{"formula": "K2NiF4-type Sr₂HfO₄", "xc": "PET-OMAD-S (machine-learned potential)", "wavenumber of the lowest-lying optical phonon at the Brillouin zone centre (negative if imaginary) [1/cm]": 41.55}
{"formula": "WGeSi", "sg": "Cm", "xc": "MACE-MPA-0 (machine-learned potential)", "atomic volume [A^3/atom]": 14.4}
{"formula": "Ge₅Si₃", "sg": "P3m1", "case": "P = 2 GPa", "xc": "PBE", "calculated smallest direct gap [eV]": 0.332}
{"formula": "FePt6Si", "sg": "P4/mmm", "xc": "MACE-MPA-0 (machine-learned potential)", "atomic volume [A^3/atom]": 14.9}
{"formula": "Zr₃TiO₆S₂", "sg": "Pm", "xc": "PBE", "remark": "doubtful", "harmonic mean of the directional hole effective masses [mₑ]": 0.869}
{"formula": "SnWO₅", "sg": "I4mm", "xc": "PBEsol", "calculated smallest direct gap [eV]": 1.831}
{"formula": "lead sulphide", "case": "2D sheet", "xc": "PBEsol", "a-axis length [Å]": 4.168, "average nearest-neighbor distance [Å]": 2.662, "thickness t measured between outermost atomic centres [Å]": 2.805}
{"formula": "LiV2O4", "sg": "Fd-3m", "xc": "LDA", "average DOS within approximately ±0.4 eV of the Fermi level [states/eV per atom]": 0.698, "spin polarization near E_F [%]": 46.23, "max. atomic spin moment m_s [μB]": 0.780}
{"formula": "YSc₂N₃", "sg": "P4/mmm", "case": "(100) plane strained biaxially by -1.5%", "xc": "HSE06", "remark": "doubtful: the step to a band edge, which was taken from another method's bands, may not hold here", "calculated smallest direct gap [eV]": 0.802}
{"formula": "In3GaP4", "sg": "Cmmm", "xc": "PBEsol", "remark": "without LO-TO splitting", "ω_max(Γ) [1/cm]": 278}
{"formula": "Fe2SeTe", "sg": "P4/nmm", "xc": "revPBE", "average DOS within approximately ±0.2 eV of the Fermi level [states/eV per atom]": 0.727, "spin polarization near E_F [%]": 22.26, "max. atomic spin moment m_s [μB]": 2.053}
{"formula": "Sr₂HfSnO₆", "sg": "I4/m", "xc": "PBEsol", "atomic volume [A^3/atom]": 13.3}
{"formula": "W₆Ag", "sg": "Fmmm", "case": "(100) plane strained biaxially by +0.8%", "xc": "PBEsol", "a-axis length [Å]": 3.134, "lattice constant b [Å]": 4.472, "cell parameter along the c axis [Å]": 31.97, "ρ_calc [g/cc]": 17.96, "average nearest-neighbor distance [Å]": 2.718, "min. Ag–1NN distance [Å]": 2.730}
{"formula": "rock-salt germanium(II) selenide", "xc": "PW91", "atomic volume [A^3/atom]": 22.7, "measured": "GeSe (Pnma): volume 22.57 Å³/atom (diffraction)"}
{"formula": "Ta4C3N", "sg": "Pm-3m", "xc": "PBEsol", "E_f [eV per atom]": -0.87}
{"formula": "rock-salt silver monochloride", "case": "(111) plane strained biaxially by +0.8%", "xc": "GW (G0W0@PBE)", "calculated band-gap energy [eV]": 2.28, "measured": "unstrained AgCl (Fm-3m): band gap 3.2 eV (298 K)"}
{"formula": "NaCuO", "sg": "I4/mmm", "case": "(100) plane strained biaxially by -1.5%", "xc": "PBE", "atomic volume [A^3/atom]": 15.4, "measured": "unstrained NaCuO (I4/mmm): volume 15.27 Å³/atom (diffraction)"}
{"formula": "half-Heusler ZrCoBi", "xc": "PBEsol", "E_f [eV per atom]": -0.50}
{"formula": "Ge₃C", "sg": "P6₃mc", "case": "(0001) plane strained biaxially by +1.5%", "xc": "MACE-MPA-0 (machine-learned potential)", "strain energy per atom [meV/atom]": 4.305, "average of the two in-plane principal stresses (tension taken as positive) [GPa]": 2.676}
{"formula": "Sn₂Si₄CGe₅", "sg": "Cm", "case": "P = 2 GPa", "xc": "PBE", "average DOS within approximately ±0.4 eV of the Fermi level [states/eV per atom]": 0.133}
{"formula": "Ni3Fe", "sg": "R-3m", "case": "-1% uniaxial strain along [11-20]", "xc": "PBEsol", "average DOS within approximately ±0.2 eV of the Fermi level [states/eV per atom]": 1.220, "avg. Fermi velocity v_F [10⁵ m/s]": 2.691, "spin polarization near E_F [%]": -62.67, "max. atomic spin moment m_s [μB]": 2.352, "strain energy per atom [meV/atom]": 0.913, "σ (uniaxial, tension positive) [GPa]": -2.749, "measured": "unstrained Ni3Fe (phase not stated): ordered moment 2.91 μB (for Fe)"}
{"formula": "WTeMoO₉", "sg": "P3m1", "xc": "PBE", "conduction-band effective mass [mₑ]": 0.54}
{"formula": "Zn₃Te₂S", "sg": "Cmc2₁", "xc": "PBEsol", "conduction-band effective mass [mₑ]": 0.11}
{"formula": "SnTe", "case": "sheet", "xc": "GLLB-SC", "remark": "doubtful", "harmonic mean of the directional hole effective masses [mₑ]": 0.051}
{"formula": "TlReS₄", "sg": "I4₁/amd", "xc": "PBE", "E_f [eV per atom]": -0.21}
{"formula": "GaBNAs", "sg": "P3m1", "case": "P = 1 GPa", "xc": "LDA+SOC", "average DOS within approximately ±0.2 eV of the Fermi level [states/eV per atom]": 0.210}
{"formula": "AlB7P8", "sg": "P-6m2", "case": "at 2 GPa", "xc": "r²SCAN+rVV10", "calculated band-gap energy [eV]": 0.00}
{"formula": "ScIn₃N₄", "sg": "P3m1", "xc": "HSE06", "calculated band-gap energy [eV]": 1.55}
{"formula": "InGa₂Al₃P₆", "sg": "Pm", "case": "(010) plane strained biaxially by +1%", "xc": "PBEsol", "longest Ga–neighbour distance in the first coordination sphere [Å]": 2.393, "lattice strain Δd/d_0 of the (010) planes [%]": -0.597}
{"formula": "Al₂SeS", "sg": "P-6m2", "case": "(0001) plane strained biaxially by +1.5%", "xc": "revPBE+D3(BJ)", "calculated band-gap energy [eV]": 1.00}
{"formula": "TiPtSSe₃", "sg": "P3m1", "xc": "PBE+D3(BJ)", "elastic stiffness c44 [GPa]": 23.73, "intraband plasma frequency ω_p (isotropic average) [eV]": 1.775, "ω_p (basal plane) [eV]": 1.996, "c-axis Drude plasma frequency [eV]": 1.218, "product of resistivity and electron mean free path, averaged over directions [10⁻¹⁶ Ω m²]": 41.99, "resistivity–mean free path product in the basal plane [10⁻¹⁶ Ω m²]": 32.38}
{"formula": "Ta₂PSbS₂", "sg": "Cm", "xc": "PW91", "average DOS within approximately ±0.2 eV of the Fermi level [states/eV per atom]": 0.336}